compound, space group, case, theory, remark, result, measured
half-Heusler HfIrBi, -, -, r2SCANh, -, calculated bandgap energy 0.30 eV, -
Sr₂OIBr, "Ima2, orthorhombic", +1.5% (100) biaxial strain, DFT-r2SCAN, -, static εr 10.6, -
BaAg₂Br₈, "I422, tetragonal", -, optB88-vdW, -, ΔHf -0.98 eV/atom, -
LiHF₂, "R-3m, rhombohedral", -, DFT-PBEsol, -, cell volume per atom 8.5 Å³/atom, -
Na2GeTeO6, R-3, -, DFT-PBEsol, -, me* 0.70 m_e, -
Nb₂Co, "I4/mcm, tetragonal", -, PET-OMAD-S (machine-learned potential), -, lowest ω_opt(Γ) (< 0 if imaginary) 122.8 cm⁻¹, -
PtNi₂Co₃, "P4/mmm, tetragonal", -, DFT-PBEsol, -, density of electronic states g(E) within roughly 0.2 eV on either side of the Fermi level 1.298 states/eV per atom; DOS spin polarization near EF -74.55 %; polycrystalline shear modulus in the Voigt-Reuss-Hill approximation 119.6 GPa; Young's modulus E in the Hill approximation 307.5 GPa; elastic stiffness coefficient c11 454.0 GPa; elastic stiffness coefficient c12 103.5 GPa, -
Al₂SbBi, "I-42d, tetragonal", -, DFT-PBEsol, -, bulk modulus 48 GPa, -
K₃Ga₃S₃Te₂Se, "P31m, trigonal", in the Tl₃Ga₃S₃Te₂Se lattice, mTASK, "doubtful: a control may not isolate what it is meant to, or may not be quite as described", "calculated direct gap Eg,dir 1.784 eV", -
MoTe₂, "P-6m2, hexagonal", +2% (0001) biaxial strain, WC, -, "calculated direct gap Eg,dir 0.915 eV", "MoTe2 (P63/mmc): smallest direct gap = 1.06 eV (roughly, as the A exciton's energy, at an unstated temperature, by spectroscopic ellipsometry, on exfoliated multilayer flakes)"
B1 AlN, -, "-3% (110) biaxial strain, out-of-plane dimension fixed", DFT-r2SCAN, -, mean nearest-neighbor separation 1.956 Å; shortest Al–X distance (X in the first shell) 1.956 Å; longest Al–X distance (X = first-shell neighbor) 1.987 Å, -
Zr₂InZn, "P4/mmm, tetragonal", -, DFT (LDA), -, ΔHf -0.36 eV/atom, -